Within r2SCAN+rVV10, SO₂F₂ (space group P4₁2₁2, no. 92) is found to have a net magnetic moment μ of 0.00 μ_B/atom. Within r2SCAN, La₅Pd₂Al₃ (space group Cmcm, no. 63) is found to have a net magnetic moment μ of 0.00 μ_B/atom. Cd(C₆H₆PO₂)Cl·H₂O (space group C2/c, no. 15) was studied in r2SCAN+rVV10, where its net magnetic moment μ equals 0.00 μ_B/atom. Within r2SCAN, Ca3Ge2O7 (space group Cmc21) is found to have a net magnetic moment μ of 0.00 μ_B/atom. Y₄P₃S (space group I4/mmm, no. 139) was studied in r2SCAN+rVV10, where its net magnetic moment μ equals 0.00 μ_B/atom. Within r2SCAN, Tb2Fe3Al (space group R-3m) (remark: 4f moments left out) is found to have a net magnetic moment μ of 0.00 μ_B/atom. Within r2SCAN, SmRh₃C (space group Pm-3m, no. 221) (remark: 4f moments left out) is found to have a net magnetic moment μ of 0.00 μ_B/atom. Within r2SCAN+rVV10, CaMgZnP₂ (space group P3m1, no. 156) is found to have a net magnetic moment μ of 0.00 μ_B/atom. Within r2SCAN+U, Ca₃MgFe₂(CO₃)₆ (space group P-1, no. 2) is found to have a net magnetic moment μ of 0.00 μ_B/atom. Within r2SCAN, Rb₃O (space group P6₃/mcm, no. 193) is found to have a net magnetic moment μ of 0.00 μ_B/atom. Within r2SCAN, Zr₅Pb₃Sn (space group P6₃/mcm, no. 193) is found to have a net magnetic moment μ of 0.00 μ_B/atom. Within r2SCAN+rVV10, Hf₂Te₃ (space group P6₃/mmc, no. 194) is found to have a net magnetic moment μ of 0.00 μ_B/atom. KZnAs (space group P6₃/mmc, no. 194) was studied in r2SCAN+rVV10, where its net magnetic moment μ equals 0.00 μ_B/atom. TaS₂ (space group P6₃/mmc, no. 194) was studied in r2SCAN (remark: the magnetic order is undecided), where its net magnetic moment μ equals 0.24 μ_B/atom. Within r2SCAN, RuGe₂ (space group C2/m, no. 12) is found to have a net magnetic moment μ of 0.00 μ_B/atom. Within HSE06+D3, Cu₂HgSnSeS₃ (space group Cm, no. 8) is found to have a net magnetic moment μ of 0.00 μ_B/atom. MgZr₂Cu (space group P4mm, no. 99) was studied in r2SCAN, where its net magnetic moment μ equals 0.00 μ_B/atom. Within r2SCAN, NaAu3O4 (space group P21/c) is found to have a net magnetic moment μ of 0.00 μ_B/atom. BiZnVO₅ (space group P2₁/c, no. 14) was studied in r2SCAN, where its net magnetic moment μ equals 0.00 μ_B/atom. Within r2SCAN, ScAu₂ (space group I4/mmm, no. 139) is found to have a net magnetic moment μ of 0.00 μ_B/atom. La₂Pd₂Al (space group C2/c, no. 15) was studied in r2SCAN, where its net magnetic moment μ equals 0.00 μ_B/atom. YNbN2 (space group P63/mmc) was studied in r2SCAN, where its net magnetic moment μ equals 0.00 μ_B/atom. Fe3Ni2 (space group R-3m) was studied in r2SCAN, where its net magnetic moment μ equals 2.04 μ_B/atom. In the lab, Fe0.6Ni0.4 (alloy, Fm-3m) shows a saturation moment per atom of 1.78 μB (magnetisation). La2Mn2O3Se2 (space group I4/mmm) was studied in r2SCAN, where its net magnetic moment μ equals 0.00 μ_B/atom. Mg2Si2SbP3 (space group C2) was studied in r2SCAN, where its net magnetic moment μ equals 0.00 μ_B/atom. Within r2SCAN, K2Mg3SiP4 (space group Ibam) is found to have a net magnetic moment μ of 0.00 μ_B/atom. Within r2SCAN, Mn₄Sb₂O₉ (space group P-3c1, no. 165) is found to have a net magnetic moment μ of 0.00 μ_B/atom. Within r2SCAN, Cd₂OSe (space group I-42d, no. 122) is found to have a net magnetic moment μ of 0.00 μ_B/atom. Nb₂Se₂S (space group P2₁/m, no. 11) was studied in r2SCAN (remark: the magnetic order is undecided), where its net magnetic moment μ equals 0.02 μ_B/atom. Within r2SCAN, Ba4In2Te2Se5 (space group P4/mbm) is found to have a net magnetic moment μ of 0.00 μ_B/atom. Within r2SCAN, Li₂BaI₄ (space group I-42d, no. 122) is found to have a net magnetic moment μ of 0.00 μ_B/atom. PbSnO₄ (space group P2₁2₁2, no. 18) was studied in r2SCAN+rVV10, where its net magnetic moment μ equals 0.00 μ_B/atom.